rhombohedral NiLaO₃; r2SCAN; ratio of the second-largest to the largest principal plasma energy 0.98; flat-surface solar absorptance 69 %; visible light transmittance of a film 200 nm thick 0.00 %; negative of the ratio of the real to the imaginary part of the permittivity at 555 nm 0.00; reflectance (555 nm) 24 %; variation of reflectance R with polarisation at 555 nm 2 points
triclinic Nb₆MgO₁₆ (P1), temperature: 300; Boltzmann equation in r2SCAN; average lattice thermal conductivity at 300 K from the Boltzmann transport equation with r2SCAN 3.26 W/m·K; worst-direction phonon thermal conductivity kph at 300 K (Boltzmann transport, r2SCAN) 1.99 W/m·K; κL,max/κL,min at 300 K (r2SCAN, BTE) 2.65; mean relative phonon linewidth at 300 K (BTE, r2SCAN) 4.17 %; coherence fraction κC/(κP + κC) at 300 K from r2SCAN BTE calculations 32.85 %
Ca4GaSe3 (Cmcm), (111) surface; r2SCAN; specific surface energy 0.53 J/m2
Cu2BeSiSe4 (Pmn21); r2SCAN; bulk elastic modulus 75 GPa
monoclinic B₆C (C2/m); r2SCAN; V/N 7.7 Å³ per atom; vs lab value: B6C (Cmcm): volume = 8.21 Å³/atom (diffraction)
orthorhombic GaMg₂ (Pnnm); r2SCAN, for the best-conducting or the mean polarisation; lowest plasmon energy (best-conducting or mean polarization) 12.43 eV
chalcopyrite cadmium germanium arsenide (I4̄2d); G0W0 with spin-orbit coupling; computed band gap 0.36 eV; vs lab value: band gap = 0.53 eV (chalcopyrite, 298 K)
antifluorite K2O (Fm-3m); Slack's formula on r2SCAN's elastic constants; phonon thermal conductivity at T = 300 K (Slack model) 3.3 W/m·K
trigonal Ga₂Zn₂LuDy (P3m1); r2SCAN; bulk elastic modulus 85 GPa
monoclinic InLuCaSrTe₄ (P2/m); r2SCAN; modulus of rigidity 22 GPa; Young's modulus (Y) 54 GPa
Li4FeIr2O8 (I4/mmm); r2SCAN; E_f -1.30 eV atom⁻¹
rhombohedral HgMgO₂ (R3̄m); r2SCAN, Reuss's bound at 300 K; Reuss bulk modulus KR at 300 K (r2SCAN) 91.1 GPa
trigonal TiTeS (P3m1); r2SCAN+rVV10; plasma energy along the a direction 2.04 eV; plasma energy along the b direction 2.04 eV; plasma frequency ωp along c 0.54 eV; plasma frequency maximized over polarization directions 2.04 eV
cubic antiperovskite ZnNi₃N; r2SCAN; mean interband contribution to Im ε between 800 and 2500 nm 17.5; average C_abs/V of a small sphere in water (λ = 700–1350 nm) 9.5 μm² per μm³; average C_abs/V of a small sphere in water (λ = 400–700 nm) 16.4 μm² per μm³
LiNbO2 (P63/mmc), (0001) surface; r2SCAN+rVV10; specific surface energy 1.35 J/m2
A15 OsNb₃; isotropic Eliashberg theory in r2SCAN; r2SCAN superconducting transition temperature from isotropic Eliashberg theory 1.7 K; vs lab value: superconducting temperature = 1.1 K (A15, highest reported, composition may deviate from 3:1)
orthorhombic Al₃MnSb₃Se (Pmm2); HSE06; computed band gap 1.52 eV
La3Al4O7 (C2/m); r2SCAN; maximum on-site magnetic moment 0.08 μ_B; saturation magnetization 0.06 T; modulus of the electron spin polarization P(EF) 1 %
CdTe2 (Pa-3), temperature: 600, bands: hse06, carriers: holes, doping: 19; AMSET without the carriers' screening of phonons (r2SCAN's bands fitted to HSE06's, with spin-orbit coupling); hole mobility at 600 K (AMSET) 36 cm2/V·s; AMSET-calculated p-type mobility at 600 K along the axis with the second-highest mobility 36 cm2/V·s; relative contribution of polar optical phonons to hole scattering in the pure crystal at 600 K 95 %; inverse hole lifetime due to polar phonons in the impurity-free crystal at 600 K 114.7 per ps; AMSET carrier mobility at a p-type doping level of 10¹⁹ cm⁻³ and T = 600 K 33 cm2/V·s; AMSET electrical conductivity at 600 K for a hole concentration of 10¹⁹ cm⁻³ 53 S/cm
Ca2Si (Fm-3m), temperature: 300; r2SCAN; phonon thermal conductivity κph in the direction where it is highest, from the Boltzmann equation with r2SCAN at 300 K 9.00 W/m·K; κL (avg., isotopically pure, 300 K, r2SCAN-BTE) 9.22 W/m·K; four-phonon contribution to the total scattering rate of heat-carrying phonons at 300 K (r2SCAN) 5 %; r2SCAN BTE mean free path Λ50 at 50% thermal conductivity accumulation at 300 K 38.8 nm; lattice thermal conductivity along the a axis at 300 K from the Boltzmann transport equation with r2SCAN 9.00 W/m·K; b-axis lattice thermal conductivity at 300 K from the Boltzmann transport equation with r2SCAN 9.00 W/m·K
orthorhombic Li₂B (Cmcm); r2SCAN, from the optical spectrum; plasma frequency ωp of the free electrons 4.34 eV
cubic AlSc₃O (Pm3̄m); r2SCAN+rVV10; highest zero-field quadrupole resonance frequency of scandium-45 2.62 MHz
monoclinic V₃Bi₂Cs₃O₁₂ (Cc), (010) surface; r2SCAN; ionisation energy 5.25 eV
trigonal Sc₂YSe₃ (P3̄m1); linear response in r2SCAN; e-ph coupling parameter λ from the r²SCAN meta-GGA 1.18